DFT results

rhombohedral Bi2Se3 [R-3m], Te substituting for Se (6-fold site), 1 in 21 by LDA → calculated widest band gap in the vicinity of the Fermi level 0.343 eV, calculated HOMO-LUMO gap 0.343 eV [experimental value: undoped Bi2Se3 (tetradymite type, R-3m): band gap = 0.28 eV]
CsSbF4 [C2, No. 5], substitutional O impurity at the F site (1-fold site), substitution level 1/16 by HSE06 → calculated widest band gap in the vicinity of the Fermi level 2.527 eV, calculated HOMO-LUMO gap 2.216 eV, net μ_spin per cell 1 μB, maximum local spin moment 0.188 μB
scheelite-type BaWO4 [I4_1/a, No. 88], substitutional Lu impurity at the Ba site, substitution level 1/4 by HISS → calculated widest band gap in the vicinity of the Fermi level 4.252 eV, calculated HOMO-LUMO gap 0.735 eV, maximum local spin moment 0.388 μB
In2B5N7 [Cm], Cd substituting for In (site 2 of 2), 16.7% Cd by LDA (remark: doubtful: the cells may differ in a second way, such as a distortion that only some of them made, so their differences needn't come from the stated change) → calculated widest band gap in the vicinity of the Fermi level 0.665 eV
AgBiW2O8 [C2/m, No. 12] by HSE06 → calculated widest band gap in the vicinity of the Fermi level 3.908 eV, calculated HOMO-LUMO gap 3.908 eV
CdGa2Se2Te2 [P1], Pb substituting for Ga (site 1 of 2), 10% Pb by r2SCANh → calculated widest band gap in the vicinity of the Fermi level 0.906 eV, calculated HOMO-LUMO gap 0.788 eV, net μ_spin per cell 1 μB, maximum local spin moment 0.160 μB
LaAlTa2O8 [Cm, No. 8] by r2SCANh → calculated widest band gap in the vicinity of the Fermi level 4.716 eV, calculated HOMO-LUMO gap 4.716 eV
InSiTe3 [P-31m, No. 162], substitutional Mg impurity at the In site, substitution level 1/6 by HSE06+D3(BJ) → calculated widest band gap in the vicinity of the Fermi level 0.931 eV, calculated HOMO-LUMO gap 0.000 eV
orthorhombic YAlO3 by optB88-vdW → calculated widest band gap in the vicinity of the Fermi level 5.750 eV, calculated HOMO-LUMO gap 5.750 eV
NaFeAlH6 [P312], neutral Na vacancy, 72-atom cell by GGA-PBEsol → calculated widest band gap in the vicinity of the Fermi level 1.213 eV, calculated HOMO-LUMO gap 0.000 eV
CuBC4N4 [P-43m, No. 215], substitutional Ni impurity at the C site, substitution level 1/16 by GGA-PBEsol (remark: doubtful: the cell isn't fully relaxed) → calculated widest band gap in the vicinity of the Fermi level 0.795 eV, calculated HOMO-LUMO gap 0.795 eV
ordered Si0.5Ge0.5 [R3m, No. 160] by GFN1-xTB (tight binding) → calculated widest band gap in the vicinity of the Fermi level 0.292 eV, calculated HOMO-LUMO gap 0.292 eV [experimental value: Si0.5Ge0.5 (alloy, amorphous): optical gap = 1.43 eV (film, hydrogenated a-Si,Ge:H, about 50 at.% Ge, magnetron sputtered, Tauc plot)]
HfCrRuAl [F-43m] by HSE06 → calculated widest band gap in the vicinity of the Fermi level 0.626 eV, calculated HOMO-LUMO gap 0.626 eV, maximum local spin moment 3.463 μB
RuAgF6 [P-31c, No. 163], substitutional O impurity at the F site, x_O = 8.33% by r2SCAN0 (remark: doubtful) → calculated widest band gap in the vicinity of the Fermi level 1.997 eV, calculated HOMO-LUMO gap 1.997 eV
Ca2HgBr6 [C2/m, No. 12], neutral Ca monovacancy, 27-atom simulation cell by rVV10 → calculated widest band gap in the vicinity of the Fermi level 1.750 eV, calculated HOMO-LUMO gap 0.263 eV
CsMgAgSe2 [C2/m, No. 12], neutral Se monovacancy, 30-atom simulation cell by revPBE0 → calculated widest band gap in the vicinity of the Fermi level 3.120 eV, calculated HOMO-LUMO gap 3.120 eV
alpha-Li2IrO3 by DSH+SOC → calculated widest band gap in the vicinity of the Fermi level 2.173 eV, calculated HOMO-LUMO gap 1.697 eV [experimental value: band gap = 0.34 eV (optical conductivity onset)]
θ-Al2O3, substitutional Ag impurity at the Al site (6-fold site), substitution level 1/12 by DD-RSH-CAM (remark: doubtful) → calculated widest band gap in the vicinity of the Fermi level 4.586 eV [experimental value: undoped Al2O3 (θ, C2/m): band gap = 7.4 eV]
Sr2H2BrI [P4mm, No. 99], substitutional Te impurity at the I site, substitution level 1/8 by HSE06 → calculated widest band gap in the vicinity of the Fermi level 2.848 eV, calculated HOMO-LUMO gap 1.349 eV, net μ_spin per cell 1 μB, maximum local spin moment 0.631 μB
ferroelectric LiTaO3 [R3c, No. 161], substitutional Co impurity at the Li site, substitution level 1/8 by HSE06 (remark: doubtful) → calculated widest band gap in the vicinity of the Fermi level 1.816 eV [experimental value: undoped LiTaO3 (R3c): band gap = 4.71 eV (UV absorption edge)]
2H-ZnS, substitutional Bi impurity at the Zn site, substitution level 1/18 by r2SCAN+rVV10 → calculated widest band gap in the vicinity of the Fermi level 1.806 eV, calculated HOMO-LUMO gap 0.000 eV [experimental value: undoped ZnS (2H, P63mc): band gap = 3.91 eV (2 K, gap at Gamma)]
CdZn3Se2Te2 [Amm2, No. 38], neutral Zn monovacancy (site 2 of 2), 32-atom simulation cell by HSE06 → calculated widest band gap in the vicinity of the Fermi level 1.617 eV, calculated HOMO-LUMO gap 0.000 eV
RbLiTeCl6 [P312], neutral Cu interstitial, 27-atom cell by GGA-PBEsol (remark: doubtful: the cell, or its vacuum, may be too small for this result) → calculated widest band gap in the vicinity of the Fermi level 0.826 eV, calculated HOMO-LUMO gap 0.000 eV
TeI4 [P-1] by HSE06+D3(BJ) → calculated widest band gap in the vicinity of the Fermi level 2.142 eV, calculated HOMO-LUMO gap 2.142 eV